DFT results

hexagonal BCl₃ (No. 176) was studied in r²SCAN, where its volume equals 27.8 Å³/atom. Experimentally, BCl3 (P63/m) has a volume of 26.21 Å³/atom (diffraction). Within r²SCAN, trigonal Li₇B₂ (No. 164) is found to have a volume of 16.5 Å³/atom. orthorhombic KNa₄Sb₄ (No. 71) was studied in r²SCAN+rVV10, where its volume equals 27.2 Å³/atom. Within r²SCAN+rVV10, trigonal Ir₃Pt₄Cu₂ (No. 164) is found to have a volume of 14.0 Å³/atom. Within r²SCAN, SbPSO7 (P1) is found to have a volume of 14.4 Å³/atom. Within r²SCAN, orthorhombic Ag₂Nb₃TeS₆ (No. 38) is found to have a volume of 19.8 Å³/atom. Within r²SCAN+rVV10, tetragonal RbBr₃ (No. 123) is found to have a volume of 40.6 Å³/atom. monoclinic Li₃C (No. 12) was studied in r²SCAN, where its volume equals 14.7 Å³/atom. B2 TiZn was studied in r²SCAN, where its volume equals 15.2 Å³/atom. rhombohedral YScCl₆ (No. 146) was studied in r²SCAN+rVV10, where its volume equals 27.6 Å³/atom. Within r²SCAN, PbPoO3 (P41) is found to have a volume of 17.2 Å³/atom. Within HSE, orthorhombic BaPbSn₂O₆ (No. 44) is found to have a volume of 13.9 Å³/atom. MgBeAl2Te5 (Cm) was studied in r²SCAN, where its volume equals 30.6 Å³/atom. Within r²SCAN, TlCuZrS3 (Cmcm) is found to have a volume of 21.7 Å³/atom. orthorhombic Br₃Cl (No. 28) was studied in r²SCAN+D4, where its volume equals 33.2 Å³/atom. Within r²SCAN, CsCu4As2 (R-3m) is found to have a volume of 19.5 Å³/atom.